Calculated properties

[vdW-DF2] CGeNb2 MAX phase: average volume per atom = 15.4 Å^3/atom
[PET-OMat-S (machine-learned potential)] BeCdP4Si2 (space group I-4): c44 = 64.71 GPa, highest Γ-point phonon frequency of the simulation cell = 516.9 1/cm, Hill-averaged Poisson ratio = 0.247, longitudinal sound speed in the polycrystalline material = 6.755 km s⁻¹, polycrystalline transverse sound velocity = 3.913 km s⁻¹, elastic-constant Debye temperature TD = 483.1 K
[GFN1-xTB (tight binding)] Al4GaInP6 (space group P3m1), -3% (0001) biaxial strain: average volume per atom = 21.4 Å^3/atom
[r2SCAN] Mg2HgZnTe4 (space group Pmm2): average volume per atom = 32.8 Å^3/atom
[PBEsol] A15 Fe, +2.4% biaxial strain parallel to (001), zero out-of-plane strain: N(E) within ~0.2 eV of EF = 1.260 states/eV per atom, spin polarization near the Fermi level = 27.65 %, maximum atom-resolved spin moment = 2.226 μB, elastic strain energy = 19.65 meV atom⁻¹, average of the two in-plane principal stresses (tension taken as positive) = 11.01 GPa; vs experiment: unstrained Fe (γ (fcc)): ordered moment 0.7 μB (for Fe, precipitates in fcc copper, 1.5-4.6 K, neutron diffraction)
[PBEsol] MgLa2TiO6 (space group C2/m): average volume per atom = 12.0 Å^3/atom; vs experiment: MgLa2TiO6 (P21/c): volume 12.10 Å³/atom (diffraction)
[MACE-MPA-0 (machine-learned potential)] Ba2BiSb2 (space group Immm): softest optical mode frequency at q = 0 (negative if unstable) = 43.65 1/cm
[HSE06] Sc4As3S (space group Cmmm), +2% biaxial strain in the (001) plane: softest optical mode frequency at q = 0 (negative if unstable) = 110.1 1/cm
[HSE06] Cr3Ta4 (space group P6/mmm), +2.4% uniaxial deformation along [0001]: theoretical band gap = 0.00 eV
[r2SCAN] CuInTi (space group P63/mmc): bulk modulus = 118 GPa
[r2SCAN] BaS3 (space group Aea2), +1.2% uniaxial deformation along [010]: ε(0) = 9.1
[HSEsol+SOC] ordered CdS0.75Te0.25 (space group Cm): theoretical minimum direct band gap = 1.130 eV, harmonic average of the effective mass of holes over crystal directions = 0.323 m_0, modulus of rigidity (Hill average) = 17.19 GPa, E_Hill = 46.89 GPa, Hill-averaged Poisson ratio = 0.364, longitudinal sound speed in the polycrystalline material = 3.916 km s⁻¹
[SCAN] ZrPdGe (space group P-6m2): theoretical band gap = 0.00 eV
[PET-OMat-S (machine-learned potential)] ordered Cd0.25Hg0.75Te (space group Amm2): average volume per atom = 36.9 Å^3/atom
[MN15-L] ClOSr (space group C2/m): electron band mass = 1.00 m_0
[HSE06] ordered AlAs0.2Sb0.8 (space group R3m), under 3 GPa pressure: volume change = -4.519 %
[SCAN+rVV10] 1T-PtS2, under 4.5 GPa pressure: average volume per atom = 16.8 Å^3/atom; vs experiment: PtS2 (P-3m1) at ambient pressure: volume 18.26 Å³/atom (diffraction)
[EV93] O8Sr3Ta2 (space group R-3m), constrained to the Ba3Ta2O8 lattice: theoretical band gap = 4.50 eV
[SCAN0] Mg2CdS3 (space group Cc): theoretical minimum direct band gap = 4.558 eV
[r2SCAN] NaTlCdSe2 (space group C2/m): harmonic average of the effective mass of holes over crystal directions = 0.466 m_0, modulus of rigidity (Hill average) = 11.25 GPa, E_Hill = 29.38 GPa, Hill-averaged Poisson ratio = 0.306, longitudinal sound speed in the polycrystalline material = 2.646 km s⁻¹
[PBEsol] MnPd2Pb (space group Fm-3m), +1.2% biaxial strain in the (001) plane: N(E) within ~0.2 eV of EF = 0.498 states/eV per atom, average electron speed at the Fermi level = 6.077 10⁵ m/s, spin polarization near the Fermi level = -9.41 %, maximum atom-resolved spin moment = 4.030 μB, elastic strain energy = 0.470 meV atom⁻¹, average of the two in-plane principal stresses (tension taken as positive) = 0.373 GPa
[PBEsol] ordered Mg0.5Hg0.5Te (space group Pmn21) (remark: without LO-TO splitting): top zone-centre optical mode = 252 1/cm
[RPA@r²SCAN] N2OTiZr (space group Fmm2): mixing enthalpy with respect to I4/mmm Zr2N2O and I4/mmm Ti2N2O = 28.95 meV atom⁻¹
[AM05] Ba2LaO6Ta (space group C2/m): average volume per atom = 16.1 Å^3/atom